Computed values

At the DFT-PBEsol level, a two-dimensional crystal of WMoS$_4$ (-1.5% uniaxial strain along a shortest lattice vector) shows an electron affinity (EA) of 4.00 eV.

According to PBEsol+D3(BJ), a sheet of GaTe (+3% uniaxial strain in its plane, at right angles to a shortest lattice vector) has an elastic strain energy of 6.009 meV per atom and a 2D uniaxial stress σ (positive in tension) of 1.744 N/m.

According to DFT-r2SCAN, Ba2ZrNbO6 (space group P4/mmm) (started as P4/mmm) has a formation enthalpy of -3.34 eV per atom.

At the DFT-PBE level, TaWMo$_2$P$_4$ (space group No. 8) (+1% biaxial strain in the (100) plane) shows a distance from Mo to its farthest first-shell neighbor of 2.541 Å and a relative change in the (100) interplanar spacing of -0.527 %.

According to DFT-PBE, In$_3$GaP$_4$ (space group No. 156) has a computed smallest direct gap of 0.564 eV. When In0.75Ga0.25P (P63mc) is measured, the band gap is 1.6 eV (nanostructure, 10 K, photoluminescence assigned to band-to-band emission).

According to rigid-ion Morse (force field), BaSrSnTiO$_6$ (space group No. 47) has a volume per atom of 13.1 Å³/atom.

At the AM05+SOC level, NiSi2 (space group Fm-3m) shows a computed band gap E$_g$ of 0.00 eV.

At the AM05 level, AuCuSn$_8$ (space group No. 21) shows a volume per atom of 24.0 Å³/atom.

According to PET-OMat-S (machine-learned potential), ZrTi2PdSi4 (space group Pmmm) has a wavenumber of the lowest-lying optical phonon at the Brillouin zone centre (negative if imaginary) of -117.1 1/cm.

According to PBE+D3(BJ), AuAlSSe (space group Pmm2) has a theoretical density of 6.731 g/cc, an average distance from each atom to its closest neighbor of 2.513 Å, a cell length a of 3.909 Å, a cell parameter along the b axis of 4.014 Å, a unit-cell parameter c of 5.267 Å and a mean distance d$_{avg}$ of the 8 nearest atoms from the Al site of 2.673 Å.

According to DFT (LDA), manganese bismuthide (MnBi) (space group No. 194) has a cell length a of 4.134 Å, a unit-cell parameter c of 5.502 Å, a theoretical density of 10.77 g/cc, an average distance from each atom to its closest neighbor of 2.753 Å, a minimum first-shell coordination distance d$_{min}$ of Mn of 2.751 Å and a distance from Mn to its farthest first-shell neighbor of 2.755 Å. Measurements on it find a = 4.26, c = 6.08 Å (NiAs type). Measurements on MnBi (hexagonal, P63/mmc) find a density of 8.8 g/cm³.

According to DFT-PBE, Ti$_2$V$_3$Ga$_3$ (space group No. 193) has a maximum local spin moment of 0.290 μ_B.